Task: estimate the GW (G₀W₀@PBE) result for CsRbNaP [P63mc].
Answer: theoretical E_gap 0.87 eV

Q: What does HSEsol give for orthorhombic Br4Cu2LiTl [#23]?
A: The theoretical E_gap is 3.58 eV.

Task: estimate the r2SCAN+D3(BJ) result for monoclinic GeO6Se2 [#14].
Answer: theoretical E_gap 4.82 eV
When it is measured, the band gap is 5.27 eV (powder, optical diffuse reflectance).

Q: What does revPBE0 give for rhombohedral CoNbO3 [#148]?
A: The theoretical E_gap is 2.41 eV.

Task: estimate the HSE06 hybrid DFT result for tetragonal OSSb [#139] (uniaxially strained by +2% along [110], zero transverse strain) (remark: doubtful).
Answer: theoretical E_gap 0.34 eV

Task: estimate the HSE06 hybrid DFT result for ScAgS2 [C2].
Answer: theoretical E_gap 1.93 eV

Q: What does HSE06 hybrid DFT give for BN [F-43m]?
A: The theoretical E_gap is 5.80 eV.
When it is measured, the band gap is 6.0 eV (cubic, uncertainty 0.5 eV, X-ray emission spectra).

Task: estimate the DFT-LDA result for tetragonal CdSc3Zn2 [#123].
Answer: theoretical E_gap 0.00 eV

Q: What does MGGAC give for rhombohedral Cu2NiSr [#160]?
A: The theoretical E_gap is 0.00 eV.

Task: estimate the DFT (PBEsol) result for CsPbBr3 [R-3c] (-1.5% biaxial strain in the (0001) plane).
Answer: theoretical E_gap 1.71 eV

Task: estimate the DFT-LDA result for rock salt MgSe (uniaxial [001] strain of +2.4%).
Answer: theoretical E_gap 1.56 eV
As measured, unstrained MgSe (zinc blende, F-43m) has a band gap of 4.05 eV (300 K).

Task: estimate the SOGGA11 result for tetragonal As4BeMgSn2 [#82].
Answer: theoretical E_gap 0.61 eV

Task: estimate the RS-DDH result for trigonal F2O6P2Se [#147].
Answer: theoretical E_gap 6.44 eV

Task: estimate the HSE06 hybrid DFT result for tetragonal GePbTe4 [#97] (biaxially strained by +0.5% in the (001) plane).
Answer: theoretical E_gap 0.00 eV

Q: What does evGW0@r2SCAN give for orthorhombic Ge3Pb2SeTe4 [#44]?
A: The theoretical E_gap is 0.63 eV.

Q: What does DFT (PBEsol) give for K2InLiTeSe [I212121] (on the lattice of K2NaLiTeSe)?
A: The theoretical E_gap is 0.00 eV.

Task: estimate the PBEsol+D3(BJ) result for cubic Br2Ca [#225].
Answer: theoretical E_gap 3.96 eV

Q: What does HSE06 hybrid DFT give for tetragonal AgGa4InS4Se4 [#111]?
A: The theoretical E_gap is 1.32 eV.

Q: What does HSE06 hybrid DFT give for tetragonal MoRhZr2 [#123] (in the Zr2MoAg lattice)?
A: The theoretical E_gap is 0.00 eV.

Q: What does HSE06 hybrid DFT give for In4Sn2TeS [I-4] (on the lattice of Ga4Sn2TeS)?
A: The theoretical E_gap is 1.06 eV.

Q: What does optB88-vdW give for trigonal Hg3S5Se3Zn5 [#156] (biaxially strained by +2.4% in the (0001) plane)?
A: The theoretical E_gap is 0.00 eV.

Q: What does HSE06 hybrid DFT give for rhombohedral S2SeTe2Zn5 [#160] (uniaxial [1-100] strain of +1.5%)?
A: The theoretical E_gap is 1.24 eV.

Q: What does HSE06 hybrid DFT give for W2TiCuAl8 [P312]?
A: The theoretical E_gap is 0.00 eV.

Q: What does BLYP give for tetragonal GaMg5Pd [#123]?
A: The theoretical E_gap is 0.00 eV.